Computed values

Task: estimate the GGA-PBE result for GaAl$_2$AsSb$_2$ in Imm2 (at 6 GPa).
Answer: V/N 26 Å^3/atom

Task: estimate the GGA-PBE result for HfSnS$_4$ in Cmmm.
Answer: V/N 23 Å^3/atom

Q: What does PET-OMat-S (machine-learned potential) give for Al$_2$AsBi in P3m1?
A: The V/N is 28 Å^3/atom.

Q: What does PBE+D3(BJ) give for In$_2$SeS in P$\bar{6}$m2?
A: The V/N is 28 Å^3/atom.

Q: What does r²SCAN give for stannite CZGSe in I$\bar{4}$2m?
A: The V/N is 22 Å^3/atom.
Experimentally, it has a volume of 21.73 Å³/atom (diffraction).

Task: estimate the GGA-PBEsol result for GaBNP in P3m1.
Answer: V/N 12 Å^3/atom

Q: What does MACE-MPA-0+D3(BJ) (machine-learned potential) give for InAl2As3 in C222 (+0.8% uniaxial strain along [010])?
A: The V/N is 25 Å^3/atom.

Q: What does PET-MAD-S 1.6 (machine-learned potential) give for TaAl in P4/mmm?
A: The V/N is 16 Å^3/atom.

Task: estimate the LDA result for SnPtS$_4$ in C2/m (-1% biaxial strain in the (100) plane).
Answer: V/N 20 Å^3/atom

Q: What does PET-MAD-S 1.6 (machine-learned potential) give for Cu2InAlSe4 in P-3m1 (+1.5% uniaxial strain along [11-20])?
A: The V/N is 24 Å^3/atom.

Task: estimate the GGA-PBE result for KLaHfZrO6 in I-4.
Answer: V/N 14 Å^3/atom

Task: estimate the GGA-PBEsol result for La$_2$YLuO$_6$ in P3m1 (-3% biaxial strain in the (0001) plane).
Answer: V/N 14 Å^3/atom

Task: estimate the CHGNet 0.3.0 (machine-learned potential) result for CdSnF$_6$ in R$\bar{3}$.
Answer: V/N 16 Å^3/atom
As measured, CdSnF6 (R-3) has a volume of 15.06 Å³/atom (diffraction).

Q: What does GGA-PBE give for SnHfO$_4$ in P$\bar{4}$2$_1$m?
A: The V/N is 13 Å^3/atom.

Q: What does GGA-PBE give for zirconium tantalum germanide (ZrTaGe2) in Pmm2 (at p = 10 GPa)?
A: The V/N is 17 Å^3/atom.

Task: estimate the GGA-PBEsol result for Zr3Hf2O10 in C2/m.
Answer: V/N 11 Å^3/atom

Task: estimate the PET-OMat-S (machine-learned potential) result for W$_2$MoSi$_6$ in C222.
Answer: V/N 14 Å^3/atom

Q: What does rigid-ion Morse (force field) give for Mg$_5$Zn$_2$O$_7$ in R$\bar{3}$m (-1.5% uniaxial strain along [11-20])?
A: The V/N is 9 Å^3/atom.

Task: estimate the GGA-PBEsol result for InNbC$_2$ in P6$_3$mc.
Answer: V/N 15 Å^3/atom

Q: What does GGA-PBE give for L10 MnGa?
A: The V/N is 13 Å^3/atom.

Task: estimate the GFN1-xTB (tight binding) result for SnSi$_{11}$ in C222 (+0.8% biaxial strain in the (001) plane).
Answer: V/N 17 Å^3/atom

Task: estimate the MACE-MPA-0+D3(BJ) (machine-learned potential) result for CdHgBe$_3$Se$_5$ in Imm2.
Answer: V/N 21 Å^3/atom

Task: estimate the r²SCAN result for magnesium orthostannate (Mg$_2$SnO$_4$) in Pbam.
Answer: V/N 11 Å^3/atom

Task: estimate the GGA-PBE result for Sn$_3$CGe$_2$ in I$\bar{4}$m2 (+1.5% biaxial strain in the (001) plane).
Answer: V/N 25 Å^3/atom